DFT results

compound; symmetry; system; theory; remark; computed smallest direct gap [eV]; lab value
Al4Te2SeS; P3m1; at 2 GPa; HSE06@PBE; -; 1.910; -
α-AsS; -; -; r²SCAN+D3(BJ); -; 1.999; -
B1 BaO; -; -; LDA; -; 1.710; smallest direct gap 3.98 eV (NaCl type, single crystal, 2 K, direct gap at X point)
rocksalt MgO; -; -; GW (G0W0 from PBE); -; 6.842; band gap 7.8 eV (magnesia)
ordered W₀.₂₅Mo₀.₇₅Se₀.₅Te₁.₅; P3m1; -; HSE06@PBE; -; 1.351; -
zincblende SnC; -; -; LDA; -; 0.984; -
YAlN₂; P4/mmm; -; PBEsol0; -; 2.212; -
Sn₂TiGeS₄Se₄; C2; using the Sn₂SiGeS₄Se₄ cell parameters; PBEsol; -; 0.975; -
HfPtS4; P2/m; +2.4% biaxial strain in the (100) plane; HSE06@PBE; -; 1.772; -
Sr₂AlBiO₆; Fm3̄m; -; PBEsol; doubtful: the gap is so narrow that the bands may be crossed or inverted; 0.029; -
cubic Li₃Sb; -; -; GW (G0W0 from PBE); -; 3.055; Li3Sb (Fm-3m): smallest direct gap 3.1 eV (film, optical)
CaZn₃O₄; I4̄2m; -; HSE06@PBE; -; 3.161; -
In3GaSe4; Cm; -; r²SCAN+D3(BJ)-ATM; -; 0.871; -
Ga₃V₃N₈; P6̄; +0.8% strain applied along the [112̄0] axis; PBEsol; doubtful: the gap is so narrow that the bands may be crossed or inverted; 0.623; -
TlInS2-III; P63/mmc; +2% biaxial strain in the (11-20) plane; optB88-vdW; -; 1.303; unstrained TlInS2 (monoclinic layered, C2/c): smallest direct gap 2.28 eV (300 K, optical measurements)
Ge₃SSeTe; P3m1; (112̄0) biaxial strain, ε = -0.75%; WC; -; 0.541; -
ordered Mg₀.₄Cd₀.₂Zn₀.₄Te; Imm2; -; r2SCAN; -; 1.932; -
zincblende ZnS; -; -0.5% strain applied along the [110] axis; GW (G0W0 from PBE); -; 3.120; unstrained ZnS (zinc blende, F-43m): band gap 3.7 eV
Cu2TaNbO6; R3; on the lattice of Na2TaNbO6; HSE06; -; 2.444; -
anti-Ruddlesden–Popper Ca₄As₂O; I4/mmm; -; HSE06; -; 2.222; -
ordered GeS₀.₃₇₅Se₀.₂₅Te₀.₃₇₅; C2/m; -; PBE0; -; 0.934; -
Ba₂SrTi₃O₉; P4/mmm; -; PBEsol; -; 1.966; -
KTlBr₂; P3̄m1; -; GW (G0W0 from PBE); -; 5.071; -
ordered Ge₀.₂Si₀.₈; R3m; -; GFN1-xTB (tight binding); -; 1.075; -
SnSiO4; P63; -; LDA+U; -; 3.116; -
ordered Mg₀.₅Cd₀.₂₅Zn₀.₂₅Se; Cm; -; r²SCANh; -; 2.628; -
anhydrite (CaSO4); Cmcm; -0.5% biaxial strain in the (100) plane; HSE06@PBE; -; 8.678; -
HfSSe; P3m1; -; HSE06; -; 2.390; -
cubic LaAlO₃; -; using the YAlO₃ cell parameters; PBE; -; 3.678; unstrained LaAlO3 (perovskite, R-3c): band gap 5.6 eV
SnGeSi4O12; C2; -2.4% biaxial strain in the (001) plane; MS2; -; 4.158; -
In₂GaAl₃S₉; -; atomically thin sheet, using the In₂GaSb₃S₉ cell parameters; HSEsol; -; 2.927; -
Pb₂ZrGeN₄; Cm; -; PBEsol; -; 2.267; -